Calculated properties

rVV10 predicts that Hf3STe5 in P3m1 has a D(E) averaged from about 0.4 eV below to about 0.4 eV above E_F of 0.251 states/eV per atom. HSE12s gives dicobalt boride in I4/mcm (remark: doubtful: the cell isn't fully relaxed) a D(E) averaged from about 0.4 eV below to about 0.4 eV above E_F of 0.215 states/eV per atom, a spin polarization P close to the Fermi level of -15.75 % and a maximum spin magnetic moment on a single atom of 2.011 μ_B. When it is measured, the ordered moment is 0.8 μB (tetragonal CuAl2-type, for Co). HISS predicts that Ta3Mo in P4/nmm has a D(E) averaged from about 0.4 eV below to about 0.4 eV above E_F of 0.893 states/eV per atom. r2SCAN+D3(BJ) predicts that a neutral Pt vacancy in NbPtS3Se in Pm (24-atom cell) has a D(E) averaged from about 0.4 eV below to about 0.4 eV above E_F of 0.104 states/eV per atom. HISS predicts that TiWN2 in P3m1 has a D(E) averaged from about 0.4 eV below to about 0.4 eV above E_F of 0.441 states/eV per atom. HSE06 predicts that Ta5Ti3C8 in R3m has a D(E) averaged from about 0.4 eV below to about 0.4 eV above E_F of 0.234 states/eV per atom. r²SCAN gives the point defect N_O (site 3 of 4) in vanadium titanium molybdenum oxide V2TiMoO8 in Cmm2 (substitution level 1/16) a D(E) averaged from about 0.4 eV below to about 0.4 eV above E_F of 0.330 states/eV per atom, a spin polarization P close to the Fermi level of 90.04 %, a total spin moment per cell of 7 μ_B and a maximum spin magnetic moment on a single atom of 1.395 μ_B. rev-vdW-DF2 predicts that Sb2Ga2STe3Se2 in Cm has a D(E) averaged from about 0.4 eV below to about 0.4 eV above E_F of 0.244 states/eV per atom. r²SCAN gives the point defect Be_Sn in IrSn2 intermetallic in Fm-3m (3.12% Be-doped) a D(E) averaged from about 0.4 eV below to about 0.4 eV above E_F of 0.449 states/eV per atom. PBEsol gives the point defect Zn_In in RhPdCuIn intermetallic in F-43m (12.5% Zn-doped) a D(E) averaged from about 0.4 eV below to about 0.4 eV above E_F of 0.463 states/eV per atom. r2SCAN+rVV10 gives MnCr2TaO8 in Cmmm (remark: not the ground state) a D(E) averaged from about 0.4 eV below to about 0.4 eV above E_F of 0.237 states/eV per atom, a spin polarization P close to the Fermi level of 99.98 % and a maximum spin magnetic moment on a single atom of 2.762 μ_B. r²SCAN gives the neutral point defect In_Sc (next to 2 In and 10 Sc) in Sc7In intermetallic in Fm-3m (32-atom supercell) a D(E) averaged from about 0.4 eV below to about 0.4 eV above E_F of 1.380 states/eV per atom. PBEsol gives a neutral Co-on-Cr antisite in V2CrCo in P4/mmm (32-atom cell) a D(E) averaged from about 0.4 eV below to about 0.4 eV above E_F of 1.022 states/eV per atom, a spin polarization P close to the Fermi level of 22.25 %, a total spin moment per cell of 9.301 μ_B and a maximum spin magnetic moment on a single atom of 0.979 μ_B. HSE06 gives the zirconium tantalum silicide Zr3TaSi2 in Fmm2 a D(E) averaged from about 0.4 eV below to about 0.4 eV above E_F of 0.350 states/eV per atom. r2SCAN+D3(BJ) predicts that the neutral point defect V_Ag in Mg2Y3Ag intermetallic in P4/mmm (24-atom supercell) has a D(E) averaged from about 0.4 eV below to about 0.4 eV above E_F of 0.918 states/eV per atom. HSE06 predicts that a neutral Y vacancy in Ba3MgY3Se8 in R-3m (30-atom cell) has a D(E) averaged from about 0.4 eV below to about 0.4 eV above E_F of 0.225 states/eV per atom.